First-principles data

Cs4MgBr6 (P4/mnc) / DD-r²SCANH with spin-orbit coupling / smallest vertical gap relative to the band gap Eg, both from DD-r2SCANH 0.00 eV
Ga5 Pd1 (#140) / DFT (r2SCAN) / volume per atom 17 Å³/atom; vs observed: volume = 17.33 Å³/atom (diffraction)